According to AM05, L12 Cu3Au ([001] axis strained uniaxially by +1%) has a mean density of states in a window of roughly ±0.2 eV centred on EF of 0.289 states/eV per atom, a mean Fermi velocity ⟨vF⟩ of 8.796 10⁵ m/s, an energy difference ΔE with respect to the unstrained lattice of 0.133 meV/atom and an applied uniaxial stress (σ > 0 for tension) of 0.733 GPa.

According to PBE, SiC (P3m1, #156) has a static relative permittivity of 10.1. Experiment gives SiC (phase not stated) a static permittivity of 9.7 (substrate material).

According to GW (G0W0 from PBE), rhombohedral TiBaO3 has a calculated smallest direct gap of 4.640 eV. As measured, TiBaO3 (tetragonal, P4mm) has a smallest direct gap of 3.05 eV (single crystal, 298 K, from k^2 extrapolation, optical absorption edge).

According to HSE06, Cd4SSeTe2 (Pm, #6) ([010] axis strained uniaxially by +1%) has a calculated Eg of 0.67 eV.

At the rev-vdW-DF2 level, Sn2NF (Pmn21, #31) (uniaxial strain ∥ [100]: -3%, transverse dimensions constant) shows a calculated Eg of 0.21 eV.

At the HSE06@PBE level, SnGe5Se6 (Pm, #6) (remark: doubtful: the step to a band edge, which was taken from another method's bands, may not hold here) shows a calculated smallest direct gap of 0.423 eV.

According to MACE-MPA-0 (machine-learned potential), ZrGeTe (P4/nmm, #129) (remark: doubtful: it relaxed to a cell whose proportions differ from the given one's by over 8%) has a lowest zone-centre optic mode frequency (negative when imaginary) of 87.59 cm⁻¹.

According to r2SCAN+D3(BJ), SnMgO2 (P21/m, #11) has a unit-cell parameter a of 4.928 Å, a b-axis lattice constant of 3.488 Å, a lattice parameter c of 7.434 Å, a volumetric mass density of 4.672 g/cm^3, an average nearest-neighbor distance ⟨dNN⟩ of 2.022 Å and an angle β between the conventional lattice vectors a and c of 103.2 degrees.

According to GLLB-SC, In2ScYN4 (Fmmm, #69) ([010] axis strained uniaxially by +3%) has a directionally averaged hole effective mass (harmonic mean) of 0.532 m_e.

At the PBEsol level, TaVO4 (Cmmm, #65) shows an E_f of -2.66 eV/atom.

At the AM05 level, LaCd4Sr (F-43m, #216) shows a calculated Eg of 0.00 eV.

According to PBEsol, cubic TiLaO3 (at 4 GPa) (remark: without LO-TO splitting) has a highest-frequency Γ mode without LO–TO splitting of 666 cm⁻¹. As measured, TiLaO3 (Pnma) at ambient pressure has a highest zone-centre phonon of 655 cm⁻¹ (300 K, polarized micro-Raman).

According to PBEsol, Si2GeO6 (C2) has a CBM effective mass of 0.52 m_e.

According to PBE, SnC5Si2 (Cm, #8) has an E_f of 0.61 eV/atom.

According to GW (G0W0 from PBEsol), AlYN2 (R3m, #160) has a calculated smallest direct gap of 3.322 eV.

According to PBE, a free-standing 2D crystal of MoSSe (uniaxial strain εyy = -1.5%, y in-plane and ⊥ shortest lattice vector) (remark: doubtful) has a conduction band minimum below the vacuum level of 4.35 eV.

According to PBE+D3(BJ), WSSe (P-3m1, #164) ([11-20] axis strained uniaxially by -0.75%) has an energy difference ΔE with respect to the unstrained lattice of 0.715 meV/atom and an applied uniaxial stress (σ > 0 for tension) of -1.620 GPa.

According to PBEsol, Mo2WSi6 (C222, #21) (biaxial ε∥ = +0.5%, (010) plane) has a maximum first-shell Si–neighbour separation r_max of 2.680 Å and an out-of-plane strain normal to (010) of -0.238 %.

At the PBEsol level, Zn2As2O7 (C2/m) shows a V/N of 11.9 Å3/atom. As measured, Zn2As2O7 (C2/c) has a volume of 12.13 Å³/atom (240 K, diffraction).

At the PBE level, WTaS3Se (P3m1, #156) ((0001)-plane biaxial strain: +1%, cell clamped out of plane) shows a mean density of states in a window of roughly ±0.2 eV centred on EF of 0.409 states/eV per atom.

At the PBE+U level, NaPCrO4 (R-3, #148) shows a V/N of 13.6 Å3/atom.

At the PBE level, NiPd2Pt5Si8 (Pm, #6) ([010] axis strained uniaxially by -1.2%) shows a maximum first-shell Pt–neighbour separation r_max of 2.946 Å and an average Poisson strain of 0.429 %.

At the SevenNet-0 (machine-learned potential) level, Ti3Ta4C7 (Cm, #8) (biaxial ε∥ = -3%, (001) plane) shows a V/N of 10.5 Å3/atom.

According to PBEsol, GaBi2ScO6 (R-3, #148) (remark: doubtful) has a CBM effective mass of 0.53 m_e.

At the EAM (force field) level, W3Ti5 (Im-3m, #229) shows a shear modulus (VRH average) of 78.66 GPa, a modulus of elasticity (Hill average) of 208.4 GPa, a C11 of 260.6 GPa, a C12 of 167.1 GPa and a C44 of 111.5 GPa.

At the LDA level, K2O6BrCl (R3m) (+2.4% uniaxial strain along [1-100]) shows a CBM effective mass of 0.97 m_e.

At the PBEsol level, Cs3BrI2 (P4/mmm, #123) (biaxial ε∥ = +0.5%, (001) plane) shows an out-of-plane strain normal to (001) of -0.256 %.

At the PBE level, CrF3 (R-3c) (+3.6% biaxial strain in the (0001) plane) shows a net spin moment of 0.75 Bohr magnetons per atom.

At the PBE level, CoTiGeSi3 (C2, #5) shows a volumetric mass density of 5.357 g/cm^3, an average nearest-neighbor distance ⟨dNN⟩ of 2.538 Å, a unit-cell parameter a of 4.684 Å, a b-axis lattice constant of 8.059 Å, a lattice parameter c of 4.922 Å and an angle β between the conventional lattice vectors a and c of 118.4 degrees.

According to PBE, AlZn (R-3m, #166) (biaxial ε∥ = +1%, (0001) plane) has a unit-cell parameter a of 2.901 Å, a lattice parameter c of 13.19 Å, a volumetric mass density of 4.789 g/cm^3, an average nearest-neighbor distance ⟨dNN⟩ of 2.763 Å, a distance from zinc to the closest atom in its first coordination shell of 2.763 Å and a maximum first-shell Zn–neighbour separation r_max of 2.901 Å.

According to revPBE, InAgPdRe (F-43m, #216) has an E_f of 0.52 eV/atom.

According to vdW-DF-C09, Al2CoNi (P4/mmm, #123) (at the lattice parameters of RuCoAl2) has a net spin moment of 0.12 Bohr magnetons per atom.